Calculated properties

At the B3LYP level, TiSiO<sub>4</sub> (space group P-6m2, #187) (ε_[11-20] = +0.5%, uniaxial) shows a calculated E<sub>gap</sub> of 5.67 eV.
According to hybrid DFT (HSE06), CuAlTi2O6 (space group R3) (-1% uniaxial strain along [1-100]) has a calculated E<sub>gap</sub> of 2.17 eV.
At the PBE0@PBE level, ordered Si<sub>0.5</sub>Ge<sub>0.5</sub> (space group C2/m, #12) (-0.75% equibiaxial strain in (100)) shows a calculated E<sub>gap</sub> of 1.62 eV. Measurements on Si0.5Ge0.5 (alloy, amorphous) find an optical gap of 1.45 eV (film, hydrogenated a-Si,Ge:H, about 50 at.% Ge, glow discharge, Tauc plot).
At the DFT (r2SCAN) level, Zn<sub>2</sub>CdMg<sub>3</sub>O<sub>6</sub> (space group P3m1, #156) shows a calculated E<sub>gap</sub> of 1.24 eV.
At the r2SCAN+D3(BJ) level, AgNO<sub>2</sub> (space group Imm2, #44) shows a calculated E<sub>gap</sub> of 1.34 eV.
According to GFN1-xTB (tight binding), Ti<sub>3</sub>SeS<sub>2</sub> (space group P-6m2, #187) (ε_[0001] = +1%, uniaxial) has a calculated E<sub>gap</sub> of 0.00 eV.
According to DFT (PBEsol), CuNi3In2 (space group P-6m2) (-1% biaxial strain in the (0001) plane) has a calculated E<sub>gap</sub> of 0.00 eV.
According to PBE+SOC, CuZr (space group P4/nmm, #129) (constrained to the ZrAg lattice) has a calculated E<sub>gap</sub> of 0.00 eV.
At the r2SCAN+D3(BJ) level, TaVO5 (space group Pmn21) (+1.6% biaxial strain in the (010) plane) shows a calculated E<sub>gap</sub> of 1.96 eV.
According to SCAN, FeCo (space group Pm-3m) (on the lattice of TiCo) has a calculated E<sub>gap</sub> of 0.00 eV. Measurements on unstrained FeCo (phase not stated) find a band gap of 0 eV (metallic, no gap).
According to HSE06@PBE, TlCl (space group Fm-3m, #225) ([110]–[001] shear strain: +0.75%) has a calculated E<sub>gap</sub> of 3.22 eV. When unstrained TlCl (Pm-3m) is measured, the band gap is 3.2 eV (single crystal, luminescence excitation spectra).
According to hybrid DFT (HSE06), PbSiO<sub>3</sub> (space group R32, #155) has a calculated E<sub>gap</sub> of 1.70 eV.
At the r2SCAN+D3(BJ)-ATM level, CuK<sub>5</sub>Sb<sub>2</sub> (space group R-3m, #166) shows a calculated E<sub>gap</sub> of 1.38 eV.
According to DFT (r2SCAN), WMo3N4 (space group Fdd2) has a calculated E<sub>gap</sub> of 0.00 eV.
According to PW91, GaAuMn<sub>6</sub>C<sub>2</sub> (space group P4/mmm, #123) (-0.5% equibiaxial strain in (100)) has a calculated E<sub>gap</sub> of 0.00 eV.
At the BLYP level, NiPtFe<sub>2</sub> (space group Pmmm, #47) shows a calculated E<sub>gap</sub> of 0.00 eV.